DFT results

Within SevenNet-l3i5 (machine-learned potential), the hexagonal MnFe₂Co(11-20) surface in P-6m2, hexagonal (7.3 Å film) is found to have a surface formation energy of 2.98 J/m2.
Within PET-OMAD-S (machine-learned potential), an antimony-for-tantalum substitution (Sb_Ta) (next to 6 C) in trigonal TaNbCN in P3m1, trigonal (1 in 12) is found to have a substitution energy of 7.07 eV.
Within rMS-RPBEl, the tetragonal BaMnRuP₂(100) surface in I-4m2, tetragonal (3.9 Å film) (remark: doubtful: it includes the strain energy of another functional's geometry) is found to have a surface formation energy of 1.08 J/m2.
PdNi5 in P-3m1 was studied in LDA (VWN), where its D(E) averaged from about 0.4 eV below to about 0.4 eV above E_F equals 1.562 states/eV per atom, its spin polarization near the Fermi level equals -60.67 % and its highest spin magnetic moment among all atomic sites equals 0.687 Bohr magnetons.
monoclinic Mn₄Co₈Al₂SnSi in C2/m, monoclinic was studied in HSE06 (remark: doubtful), where its volume equals 13.0 Å³ per atom.
Within HSE06, a lead-for-indium substitution (Pb_In) (6-fold site) in trigonal Pd₂In₃ in P-3m1, trigonal (11.1% Pb) is found to have a D(E) averaged from about 0.4 eV below to about 0.4 eV above E_F of 0.244 states/eV per atom.
A sheet of PdNb2Te6 was studied in r2SCAN, where its a-axis length equals 3.598 Å, its b equals 20.31 Å and its thickness t measured between outermost atomic centres equals 4.234 Å.
Within vdW-DF3-opt2, a neutral calcium monovacancy (V_Ca) (3-fold site) in tetragonal Ca₅SbP₂ in I4/mcm, tetragonal (32-atom cell, from the pure elements) (remark: doubtful: it includes the strain energy of another functional's geometry) is found to have a defect formation energy of 2.08 eV.
Within r²SCAN-L, a neutral niobium monovacancy (V_Nb) (site 4 of 5) in orthorhombic Nb₁₂Pd₃In in Pmmm, orthorhombic (32-atom cell) is found to have a D(E) averaged from about 0.4 eV below to about 0.4 eV above E_F of 1.068 states/eV per atom.
Within r2SCAN, a (100) film of ScGeO (about 7 Å thick (on the ordered crystal's own axes)) is found to have a D(E) averaged from about 0.2 eV below to about 0.2 eV above E_F of 0.300 states/eV per atom.
Within PET-OMat-S (machine-learned potential), tetragonal FeCo₃Ni₁₂ in P4/mmm, tetragonal is found to have a single-crystal elastic constant C44 of 130.9 GPa and a ν (Hill average) of 0.279.
cubic Ti₄Co₃IrAs₄ in P-43m, cubic was studied in SevenNet-l3i5+D3(BJ) (machine-learned potential), where its polycrystalline transverse sound velocity equals 2.336 km s⁻¹ and its elastic-constant Debye temperature T_D equals 315.8 K.
the monoclinic Pd₈InAl₂(100) surface in C2/m, monoclinic (12.9 Å film) was studied in PBEsol, where its surface formation energy equals 1.87 J/m2.
tetragonal SrCa₄Mg in P4/mmm, tetragonal was studied in PBEsol, where its lowest ω_opt(Γ) (< 0 if imaginary) equals 59.39 cm⁻¹.
Within PBEsol+D3, the (010) surface of monoclinic strontium tellurate (SrTeO₄) in P2/c, monoclinic (6.0 Å film) is found to have a valence band maximum below the vacuum level of 5.38 eV.
Within LDA, a neutral carbon monovacancy (V_C) (site 1 of 3) in monoclinic Sn₃Ge₈C₃ in Cm, monoclinic (42-atom cell) is found to have a D(E) averaged from about 0.4 eV below to about 0.4 eV above E_F of 0.173 states/eV per atom.
Within PET-OMAD-S (machine-learned potential), an arsenic-for-niobium substitution (As_Nb) in cubic niobium-tin (1 in 24) is found to have a substitution energy of 0.28 eV.
A sheet of SiP in R-3m (3 layers) was studied in LDA, where its computed smallest direct gap equals 1.761 eV. As measured, bulk SiP (Cmc21) has a band gap of 1.71 eV.
Within r2SCAN, a neutral Se-on-Pb antisite (next to 5 Se and 1 Te) in Pb6Sn2Se3Te5 in Amm2 (32-atom cell) is found to have a mean outward displacement of first-shell atoms from the defect site of 0.118 Å and a max. displacement of host atoms of 0.198 Å.
Within HSE06, a neutral O vacancy (site 5 of 5) in PbGe4O9 in C2 (28-atom cell, from the pure elements) (remark: doubtful: it includes the strain energy of another functional's geometry) is found to have a defect formation energy of 3.93 eV.
Within HSEsol, the (11-20) surface of rhombohedral scandium(III) telluride (Sc₂Te₃) in R-3, rhombohedral (10.6 Å film) is found to have a valence band maximum below the vacuum level of 5.99 eV.
Within PBEsol, the (100) surface of Sc5Al3 in I4/mmm (8.7 Å film) is found to have a D(E) averaged from about 0.2 eV below to about 0.2 eV above E_F of 1.418 states/eV per atom.
The (001) surface of YbB12 in Fm-3m (3.7 Å film) was studied in MACE-MPA-0 (machine-learned potential), where its surface formation energy equals 3.56 J/m2.
Within MGGAC, a cerium-for-titanium substitution (Ce_Ti) (6-fold site) in epsilon-titanium monoxide (5.56% Ce) (remark: doubtful: the average over energy may be far from the value at the Fermi level itself, and can even change the other way) is found to have a D(E) averaged from about 0.4 eV below to about 0.4 eV above E_F of 0.253 states/eV per atom.
An iron-for-tantalum substitution (Fe_Ta) in orthorhombic tantalum pentoxide (Ta₂O₅) in Cmmm, orthorhombic (1 in 8) was studied in PBEsol, where its cell spin magnetic moment equals 3 Bohr magnetons and its highest spin magnetic moment among all atomic sites equals 1.977 Bohr magnetons.
Within optPBE-vdW, the monoclinic Ga₄AlP₃Sb₂(010) surface in Cm, monoclinic (8.1 Å film) is found to have an E_vac − E_CBM of 4.17 eV.
Within HSE06, a neutral Br vacancy in a sheet of YHBrI (36-atom cell, from the pure elements) is found to have a defect formation energy of 3.75 eV.
Within SevenNet-0 (machine-learned potential), tetragonal FeRh₂Al₃ in P4/mmm, tetragonal is found to have a single-crystal elastic constant C44 of 76.51 GPa, a ν (Hill average) of 0.361, a polycrystalline P-wave velocity of 5.495 km s⁻¹, a polycrystalline transverse sound velocity of 2.565 km s⁻¹ and an elastic-constant Debye temperature T_D of 365.2 K.
Neutral indium on the vanadium site (In_V) in tetragonal VNi₅In in P4/mmm, tetragonal (28-atom cell) was studied in HISS, where its D(E) averaged from about 0.4 eV below to about 0.4 eV above E_F equals 0.217 states/eV per atom.
Within PBEsol, the (001) surface of Ta2WGe6 in C222 (13.4 Å film) is found to have a surface formation energy of 1.78 J/m2.
Within HSE06, a neutral Ti-on-In antisite in Hf9TiIn2 in P4/mmm (24-atom cell) is found to have a D(E) averaged from about 0.4 eV below to about 0.4 eV above E_F of 0.877 states/eV per atom.
MgTeMoO6 in P21212 was studied in SOGGA11 (remark: doubtful: it includes the strain energy of another functional's geometry), where its enthalpy of formation equals -1.55 eV per atom.